[PBE0@PBE] NbTaLiNaO6 (R3), +2% biaxial strain in the (10-10) plane, other dimensions held: theoretical band gap = 5.7 eV
[HSE06@PBE] MgZnO2 (C2), +1.5% uniaxial strain along [010]: theoretical band gap = 3.7 eV; vs experiment: Mg0.5Zn0.5O (alloy): band gap = 4.5 eV (film)
[HSE06] FeSi-type ruthenium monosilicide (P213): theoretical band gap = 0.8 eV; vs experiment: band gap = 0.31 eV (activated resistivity)
[r2SCAN+D3(BJ)] purple plague (AuAl2), +0.8% uniaxial strain along [001]: theoretical band gap = 0.0 eV; vs experiment: unstrained AuAl2 (Fm-3m): band gap = 0 eV (a metal, no gap)
[GGA-PBE] SnCuIn2 (Fm-3m), on the lattice of Ag2CuSn: theoretical band gap = 0.0 eV
[GW (G₀W₀@PBEsol)] Bi2O2BrI (P4mm): theoretical band gap = 2.6 eV; vs experiment: Bi2O2BrI (alloy, P4/nmm): band gap = 1.86 eV (optical absorption edge)
[GLLB-SC] ordered Hf0.25Zr0.75Se2 (P-43m), at 1 GPa (remark: doubtful: the k-points may have missed a band edge, or a crossing of bands): theoretical band gap = 1.4 eV
[PBE+D3(BJ)] GePb3 (P-4m2): theoretical band gap = 0.0 eV
[r²SCAN] RuWO5 (Amm2), +0.75% biaxial strain in the (010) plane: theoretical band gap = 0.0 eV
[HSE06] Al2InP3 (I-4m2): theoretical band gap = 2.3 eV
[rev-vdW-DF2] ordered MoS0.5Se1.5 (P3m1), +1% biaxial strain in the (0001) plane: theoretical band gap = 0.7 eV
[r2SCAN+rVV10] Ga2NSb (P3m1), on the lattice of Ga2NAs: theoretical band gap = 0.0 eV
[GW (G₀W₀@PBE)] cubic LAO (Pm-3m), -2% uniaxial strain along [001]: theoretical band gap = 4.4 eV; vs experiment: unstrained LaAlO3 (perovskite, R-3c): band gap = 5.6 eV
[GGA-PBEsol] SnSb2Te4, 2D form, +1.2% biaxial strain in its plane: theoretical band gap = 0.5 eV
[LDA (VWN)] In2SbBi (P4mm): theoretical band gap = 0.0 eV
[HSE06@PBE] theta-aluminum oxide, at 5 GPa: theoretical band gap = 6.6 eV; vs experiment: Al2O3 (θ, C2/m) at ambient pressure: band gap = 7.4 eV